{"formula": "Bi3SbTe6", "sg": "R3m, rhombohedral", "case": "(001) in-plane biaxial strain of -1%", "xc": "PBE+D3(BJ)", "calculated bandgap [eV]": 0.22}
{"formula": "ZrSnTe4", "sg": "P2/m, monoclinic", "xc": "PBE+D3(BJ)", "density ρ [g/cm^3]": 6.537, "mean nearest-neighbor separation [Å]": 2.904, "unit-cell edge length a [Å]": 6.349, "b-axis lattice constant [Å]": 3.919, "length of lattice vector c [Å]": 7.353, "angle β between the conventional lattice vectors a and c [deg]": 90.64}
{"formula": "ordered Cd0.25Mg0.75S0.5Te0.5", "sg": "Cmm2, orthorhombic", "xc": "HSE06@PBE", "calculated bandgap [eV]": 2.08}
{"formula": "VTa", "sg": "Cmmm", "xc": "MACE-MPA-0 (machine-learned potential)", "min. optical phonon freq. at Γ (imag. as negative) [cm-1]": 142.1}
{"formula": "ordered YAlGe0.5Si0.5", "sg": "Amm2, orthorhombic", "case": "P = 4 GPa", "xc": "PBEsol", "mean atomic volume [Å^3/atom]": 18.7}
{"formula": "BeMg2S2Se", "sg": "P3m1, trigonal", "xc": "PBE", "mean atomic volume [Å^3/atom]": 21.3}
{"formula": "CdF2", "sg": "P42/mnm", "case": "+1.2% biaxial strain in the (001) plane", "xc": "PBE0@PBE", "calculated bandgap [eV]": 5.66, "observed": "unstrained CdF2 (Fm-3m): band gap 8.0 eV (approximate value)"}
{"formula": "SnMoSSe3", "sg": "P3m1", "xc": "LDA", "density of electronic states g(E) within roughly 0.2 eV on either side of the Fermi level [states/eV per atom]": 0.363}
{"formula": "cubic barium titanium oxide", "case": "-2% [001] uniaxial strain", "xc": "LDA", "density ρ [g/cm^3]": 6.334, "mean nearest-neighbor separation [Å]": 2.124, "d_min(Ba–first shell) [Å]": 2.774, "distance from barium to the furthest atom in its first coordination sphere [Å]": 2.809, "mean strain normal to the load axis [%]": 0.536, "observed": "unstrained BaTiO3 (cubic, Pm-3m): density 6.02 g/cm³"}
{"formula": "Cs6AuCuO2", "sg": "P-6m2", "xc": "PBEsol", "remark": "doubtful", "length of lattice vector c [Å]": 6.963}
{"formula": "Co3NiCu", "sg": "R3m, rhombohedral", "case": "+1.6% [0001] uniaxial strain", "xc": "PBE", "magnetic moment per atom [Bohr magnetons per atom]": 1.10}
{"formula": "Al4HfZrC5", "sg": "R3m, rhombohedral", "xc": "r2SCAN", "calculated bandgap [eV]": 0.00}
{"formula": "Sr2FeI6", "sg": "Fm-3m, cubic", "xc": "PBE", "mean atomic volume [Å^3/atom]": 35.1}
{"formula": "TaWMoP3", "sg": "P3m1", "xc": "PET-OMat-S (machine-learned potential)", "C44 [GPa]": 181.1, "Voigt-Reuss-Hill Poisson ratio ν_VRH": 0.235, "longitudinal wave velocity of the polycrystalline aggregate [km/s]": 6.215, "aggregate shear-wave velocity V_S [km/s]": 3.659, "Θ_D (elastic) [K]": 489.7}
{"formula": "Ag4LiF5", "sg": "R-3m, rhombohedral", "xc": "SevenNet-0 (machine-learned potential)", "remark": "doubtful: it relaxed to a cell whose proportions differ from the given one's by over 8%", "ΔE_f [eV atom⁻¹]": -1.35}
{"formula": "Rb4PtPdC4", "sg": "P-3m1, trigonal", "case": "(0001) in-plane biaxial strain of +3%", "xc": "PBEsol", "lattice strain Δd/d_0 of the (0001) planes [%]": -0.175}
{"formula": "rock-salt RbCl", "sg": "Fm-3m", "case": "at 0.5 GPa", "xc": "PET-OMat-S (machine-learned potential)", "mean atomic volume [Å^3/atom]": 36.4, "observed": "RbCl (Fm-3m) at ambient pressure: volume 35.63 Å³/atom (diffraction)"}
{"formula": "magnesium niobate (MgNb2O6)", "sg": "P21212, orthorhombic", "xc": "SevenNet-0+D3(BJ) (machine-learned potential)", "min. optical phonon freq. at Γ (imag. as negative) [cm-1]": 50.37}
{"formula": "IrCoAl4", "sg": "P4/mmm", "xc": "PBEsol", "unit-cell edge length a [Å]": 4.176, "length of lattice vector c [Å]": 5.421, "density ρ [g/cm^3]": 6.309, "mean nearest-neighbor separation [Å]": 2.471}
{"formula": "ordered Sc0.5In0.5N", "sg": "P4/mmm, tetragonal", "case": "uniaxial [001] strain of +1%, laterally clamped", "xc": "r2SCAN", "E_strain [meV per atom]": 0.969, "uniaxial stress (tension positive) [GPa]": 2.990}
{"formula": "α-aluminum trifluoride", "sg": "R-3c, rhombohedral", "case": "fixed GaF3 cell", "xc": "optB88-vdW", "remark": "doubtful", "harmonic mean of the directional hole effective masses [m₀]": 5.789}
{"formula": "SnSiO4", "sg": "Cmmm", "case": "+1.5% biaxial strain in the (010) plane, other dimensions held", "xc": "GW (G0W0@PBE)", "calculated bandgap [eV]": 3.60}
{"formula": "RuWO5", "sg": "Amm2, orthorhombic", "case": "(010) in-plane biaxial strain of +0.75%", "xc": "CHGNet 0.3.0 (machine-learned potential)", "E_strain [meV per atom]": 1.502, "average in-plane stress (tensile positive) [GPa]": 2.253}
{"formula": "AgCuNiSn", "sg": "Pmm2", "xc": "PET-OMat-S (machine-learned potential)", "Hill shear modulus [GPa]": 21.67, "Hill-averaged Young's modulus [GPa]": 60.96, "Voigt-Reuss-Hill Poisson ratio ν_VRH": 0.406, "longitudinal wave velocity of the polycrystalline aggregate [km/s]": 3.832, "aggregate shear-wave velocity V_S [km/s]": 1.522, "Θ_D (elastic) [K]": 206.0}
{"formula": "PdAu3In", "sg": "P3m1, trigonal", "xc": "PBE", "mean atomic volume [Å^3/atom]": 20.5}
{"formula": "Ce3ZrO8", "sg": "P4/mmm, tetragonal", "case": "P-4m2 symmetry prior to optimization", "xc": "SevenNet-0+D3(BJ) (machine-learned potential)", "mean atomic volume [Å^3/atom]": 12.8}
{"formula": "In6P5As", "sg": "C222", "case": "-1.2% biaxial strain in the (001) plane", "xc": "HSE06@PBE", "calculated bandgap [eV]": 1.07}
{"formula": "LaLuO3", "sg": "P3m1", "case": "+3% biaxial strain in the (0001) plane", "xc": "PBEsol", "unit-cell edge length a [Å]": 3.858, "length of lattice vector c [Å]": 16.97, "density ρ [g/cm^3]": 8.239, "mean nearest-neighbor separation [Å]": 2.309, "d_min(Lu–first shell) [Å]": 2.120, "distance from lutetium to the furthest atom in its first coordination sphere [Å]": 2.284}
{"formula": "wurtzite GaN", "sg": "P63mc", "case": "on the lattice of AlN", "xc": "GW (G0W0@PBE)", "calculated bandgap [eV]": 3.93, "observed": "unstrained GaN (hexagonal, P63mc): band gap 3.36 eV (300 K)"}
{"formula": "Ga2AlSb3", "sg": "Pm", "case": "+2% uniaxial strain along [001], other dimensions held", "xc": "PET-OMat-S (machine-learned potential)", "E_strain [meV per atom]": 3.479, "uniaxial stress (tension positive) [GPa]": 1.795}
{"formula": "HfNi6Al", "sg": "P4/mmm", "xc": "PBE", "ΔE_f [eV atom⁻¹]": -0.49}
{"formula": "zinc blende cuprous chloride", "case": "(110) in-plane biaxial strain of +1.5%", "xc": "PBE", "density ρ [g/cm^3]": 4.070, "mean nearest-neighbor separation [Å]": 2.351, "d_min(Cu–first shell) [Å]": 2.351, "distance from copper to the furthest atom in its first coordination sphere [Å]": 2.369, "lattice strain Δd/d_0 of the (110) planes [%]": -1.842, "observed": "unstrained CuCl (γ, zincblende, F-43m): density 4.14 g/cm³"}